First-principles data

rocksalt CaTe [Fm-3m, no. 225]
functional: r2SCAN+rVV10
mean atomic volume: 32 Å³ per atom
experiment: volume 31.93 Å³/atom (diffraction)

GdZrCo4B4 [P4/mmm, no. 123]
functional: DFT (r2SCAN)
mean atomic volume: 11 Å³ per atom

La2Ni4ZnGe3 [P-4m2, no. 115]
functional: DFT (r2SCAN)
mean atomic volume: 17 Å³ per atom

LiYPtSn [F-43m, no. 216]
functional: r2SCAN+rVV10
mean atomic volume: 19 Å³ per atom

K3AsSe3 [P213]
functional: r2SCAN+rVV10
mean atomic volume: 32 Å³ per atom

HfS3 [P21/m, no. 11]
functional: HSE06+D3
mean atomic volume: 20 Å³ per atom

Mg3(BO3)F3 [P63/m]
functional: DFT (r2SCAN)
mean atomic volume: 10 Å³ per atom
experiment: volume 10.41 Å³/atom (diffraction)

LaPd2Sb2 [P4/nmm, no. 129]
functional: DFT (r2SCAN)
mean atomic volume: 23 Å³ per atom

SrPdTeO6 [P312, no. 149]
functional: hybrid DFT (HSE06)
mean atomic volume: 14 Å³ per atom

InAl2N3 [Cmc21, no. 36]
functional: r2SCAN+rVV10
mean atomic volume: 12 Å³ per atom

Cd3SiO5 [P4/nmm, no. 129]
functional: DFT (r2SCAN)
mean atomic volume: 13 Å³ per atom

S [R-3, no. 148]
functional: r2SCAN+rVV10
mean atomic volume: 23 Å³ per atom
experiment: volume 24.10 Å³/atom (diffraction)